First-principles data

Within rev-vdW-DF2, K2CdSiSe4 (I-4, tetragonal) is found to have a cell volume per atom of 30.0 Å3/atom.
V2Pt3Zn (P4/mmm) was studied in SevenNet-0 (machine-learned potential), where its cell volume per atom equals 14.6 Å3/atom.
the V-Zn-Al-Ga compound V3Zn6Al2Ga (C2/m, monoclinic) (-1.5% biaxial strain parallel to (001)) was studied in SOGGA11, where its cell volume per atom equals 14.6 Å3/atom.
Within HSE06 hybrid DFT, Sc2RuCo3 (R-3m) is found to have a cell volume per atom of 15.2 Å3/atom.
Experimentally, Be (P63/mmc) has a volume of 8.11 Å³/atom (diffraction). Be (P63/mmc) was studied in r2SCAN meta-GGA, where its cell volume per atom equals 7.9 Å3/atom.
In the lab, unstrained SnS (Pnma) shows a volume of 24.31 Å³/atom (diffraction). α-SnS (Pnma) (-2.25% biaxial strain in the (001) plane) was studied in GGA-PBEsol (remark: doubtful: it relaxed to a cell whose proportions differ from the given one's by over 8%), where its cell volume per atom equals 23.1 Å3/atom.
Hg4SSe2Te (I-42m, tetragonal) was studied in HSE06 hybrid DFT, where its cell volume per atom equals 29.9 Å3/atom.
Within DFT-LDA, Ca4BiTe2I (I4/mmm, tetragonal) is found to have a cell volume per atom of 31.1 Å3/atom.
Within rev-vdW-DF2, the zirconium tin platinum sulfide ZrSnPtS6 (P3m1, trigonal) is found to have a cell volume per atom of 21.2 Å3/atom.
Experiment gives BaS2 (C2/c) a volume of 29.04 Å³/atom (diffraction). Within GGA-PBEsol, the barium sulfide BaS2 (I4/mcm, tetragonal) is found to have a cell volume per atom of 26.5 Å3/atom.
the Lu-Co-In compound LuCoIn5 (P4/mmm, tetragonal) was studied in r2SCAN meta-GGA, where its cell volume per atom equals 21.5 Å3/atom.
In experiments on TaNi3 (I4/mmm), the volume is 12.26 Å³/atom (diffraction). TiAl3-type TaNi3 was studied in SevenNet-0 (machine-learned potential), where its cell volume per atom equals 12.3 Å3/atom.
the Ta-Nb-Ru compound Ta2NbRu (P4/mmm, tetragonal) (-0.75% biaxial strain parallel to (100)) was studied in SCAN, where its cell volume per atom equals 16.3 Å3/atom.
Within SevenNet-l3i5 (machine-learned potential), In4BrCl3 (Cm, monoclinic) is found to have a cell volume per atom of 32.3 Å3/atom.
Within HSE06 hybrid DFT, Ag2In2SeTe3 (C2, monoclinic) is found to have a cell volume per atom of 32.7 Å3/atom.
Within GGA-PBEsol, La2TeS (P6_3/mmc, hexagonal) is found to have a cell volume per atom of 28.5 Å3/atom.